Within hybrid DFT (HSE06), MgZn4Se5 in P3m1 is found to have a calculated smallest direct band-gap energy E_g,dir of 2.52 eV and a calculated electronic band gap E_g with SOC included of 2.38 eV.
Within the study of a defect (r2SCAN, against HSE06's band edges), a carbon interstitial defect (C_i) in cubic AlP is found to have a defect formation energy at mid-gap under the most favorable growth conditions of 4.47 eV and a ΔE_f of the interstitial (E_F at mid-gap, μ of the pure element) of 4.47 eV.
SmSF in P4/nmm was studied in DFT (r2SCAN), where its mean atomic volume equals 17.2 Å3/atom. As measured, it has a volume of 17.18 Å³/atom (diffraction).
Within hybrid DFT (HSE06), CaNb2O4 in Pbcm is found to have a calculated smallest direct band-gap energy E_g,dir of 2.35 eV.
Within r2SCAN+rVV10, CuGa5Se8 in C2 is found to have a mean atomic volume of 23.3 Å3/atom.
The (311) surface plane of PaTiTc2 in Fm-3m was studied in DFT (r2SCAN), where its workfunction equals 3.23 eV.
The (010) surface of Rh2Cd2B in Cmcm was studied in DFT (r2SCAN), where its workfunction equals 3.76 eV.
La3NiPt in P2_1/m was studied in DFT (r2SCAN) (remark: the magnetic order is undecided), where its net magnetic moment μ equals 0.02 μB per atom.
SrGaAlS4 in P4/nbm was studied in DFT (r2SCAN), where its net magnetic moment μ equals 0.00 μB per atom.
Pd13Sn9 in P3_121 was studied in DFT (r2SCAN), where its mean atomic volume equals 17.7 Å3/atom.
Within RPBE, the (10-10) surface plane of Hf3SiN2 in P6_3/mmc (remark: on (10−10), next to Hf and Si) is found to have a DFT-RPBE energy of side-by-side N2 dissociation products of -3.05 eV.
Within DFT (r2SCAN), the (311) surface plane of Fe4Ir3 in C2/m is found to have a workfunction of 5.05 eV.
Within DFT (r2SCAN), the (10-17) surface plane of Y2Zr2N3 in R-3m (remark: on (10−17), next to Zr) is found to have an E_FS(H2 dissociation, adjacent fragments, r²SCAN) of -2.74 eV.
Within DFT (r2SCAN), NaGdHgF6 in P3 is found to have a calculated E_gap of 3.96 eV.
EuY2O4 in Fd-3m was studied in r2SCAN+rVV10, where its mass density equals 5.73 g/cm3, its signed distance to the hull of all other phases (positive above) equals 37 meV/atom and its E_coh equals 6.87 eV per atom.
Within RPBE, the (13-1) surface plane of CuSn2Sb3 in Cc is found to have a surface energy γ of 0.34 J m⁻².
Ba3ZnO4 in C2/c (no spin) was studied in r2SCAN+rVV10, where its E_f equals -2.47 eV per atom.
Within HSEsol, Sr2ZnP2 in Cmc2_1 is found to have a calculated E_gap of 1.47 eV.
La2Mg7 in P-3m1 was studied in r2SCAN+rVV10, where its mean atomic volume equals 26.0 Å3/atom.
Within DFT (r2SCAN), the (104) surface plane of Pt4Cu3Ge in P4/mmm (slab: large) is found to have a DFT-r2SCAN H2O adsorption energy of -0.42 eV, a DFT-r2SCAN NH3 adsorption energy of -0.97 eV and a r²SCAN relative adsorption energy ΔΔE_ads(H2O − NH3) of 0.548 eV.
A neutral zinc-site vacancy (VZn) in Zn2BeO3 in Imm2 was studied in r2SCAN+rVV10, where its total magnetic moment difference (cell with one vacancy minus perfect cell) equals 1.86 Bohr magnetons.
Within DFT (r2SCAN), HfZrRh2 in Fm-3m is found to have a modulus of rigidity of 22 GPa and a modulus of elasticity in tension of 64 GPa.
Within r2SCAN+rVV10, Ba2ZrN2 in P-3m1 is found to have a mass density of 5.99 g/cm3, a signed distance to the hull of all other phases (positive above) of 194 meV/atom, an E_coh of 5.09 eV per atom and a DOS at E_F of 0.51 per eV per atom.
Ra2Sc2O5 in Pbam was studied in DFT (r2SCAN), where its modulus of rigidity equals 54 GPa and its modulus of elasticity in tension equals 139 GPa.
Within DFT (r2SCAN), the (101) surface of W5Si3 in I4/mcm is found to have a r²SCAN adsorption energy E_ads of molecularly adsorbed H2O of -0.95 eV.
Zn15OsO16 in P1 was studied in DFT (r2SCAN), where its maximum local magnetic moment equals 1.60 Bohr magnetons and its μ_0M_s equals 0.12 T.
Within r2SCAN+rVV10, CaSb2Te4 in R-3m is found to have an exfoliation energy of 18.9 meV/Å^2, an isolated-layer ionization energy IE (work function if metallic) of 5.278 eV, a total magnetic moment per area of an isolated single layer of 0 μB per nm², a calculated offset of the lowest direct gap above the band gap E_g in a free-standing single layer of 0.18 eV and a calculated band gap shift of the free-standing single layer relative to the bulk of 0.52 eV.
PuNi2Si2 in I4/mmm was studied in r2SCAN+rVV10, where its mass density equals 9.34 g/cm3, its signed distance to the hull of all other phases (positive above) equals -53 meV/atom, its E_coh equals 5.37 eV per atom and its DOS at E_F equals 0.96 per eV per atom.
Within r2SCAN+rVV10, Ag2S3 in Fdd2 is found to have a mass density of 4.64 g/cm3, a signed distance to the hull of all other phases (positive above) of 113 meV/atom and an E_coh of 3.10 eV per atom.
Within DFT (r2SCAN), interstitial Au in HgZn3O4 in Pmn21 (remark: may include the filling of a band, with the framework broken) is found to have an Au binding energy (one added atom) of -2.38 eV.
Within DFT (r2SCAN), La16ReO16Se3S8 in Cm is found to have a mean atomic volume of 20.8 Å3/atom.
Ag2GeTeS2 in Imm2 was studied in r2SCAN+rVV10, where its hydrogenic donor ionization energy E_D equals 10.9 meV, its donor Bohr radius equals 54.2 Å and its static permittivity ε_s in the screened Coulomb potential of a point charge equals 12.1.